Compound, Space group, System, Theory, Remark, Mean atomic volume [A^3/atom], experimental value
CoNiGeSi, Pmm2, -, rev-vdW-DF2, doubtful: it relaxed to a cell whose proportions differ from the given one's by over 8%, 12.3, -
cinnabar-type cadmium telluride, P3121, -, r2SCAN meta-GGA, -, 31.4, CdTe (F-43m): volume 34.01 Å³/atom (diffraction)
Pb2SnO6, C2/m, -, DFT (PBEsol), -, 12.8, -
Ti2PbSrO6, P4/mmm, "biaxial ε∥ = +0.75%, (001) plane", DFT (PBE), -, 12.4, -
In6P3As2Sb, P-4m2, -1.2% uniaxial strain along [110], PET-OMAD-S (machine-learned potential), -, 27.6, -
Zn2YLaCs2Te6, C2/m, "ε_[001] = -1%, uniaxial", PET-OMat-S (machine-learned potential), -, 38.9, -
AlGa5N6, P3m1, "biaxial ε∥ = -0.5%, (0001) plane", DFT (PBEsol), -, 11.1, -
CuRu3, P-6m2, -, PET-OMat-S (machine-learned potential), -, 13.5, -
beryllium, P63/mmc, pressure: 16 GPa, r2SCAN+rVV10, -, 7.1, Be (P63/mmc) at ambient pressure: volume 8.11 Å³/atom (diffraction)
cubic barium titanate, Pm-3m, -, vdW-DF-cx, -, 12.7, volume 12.86 Å³/atom (diffraction)
Zr2SrBaO6, P4/mmm, -, DFT (PBEsol), -, 14.3, -
mercury sulfide, P63mc, -, SevenNet-l3i5 (machine-learned potential), -, 27.1, HgS (F-43m): volume 25.05 Å³/atom (diffraction)
Ta4CN, P312, -, PET-MAD-S 1.6 (machine-learned potential), -, 13.6, -
Heusler MnCo2Si, Fm-3m, -, vdW-DF-cx, -, 10.8, volume 11.09 Å³/atom (diffraction)
Al3Mg, Cmmm, "biaxial ε∥ = +1.5%, (001) plane", r2SCAN meta-GGA, -, 17.5, -
GeZrSi2O8, I-4m2, -, DFT (PBE), -, 10.5, -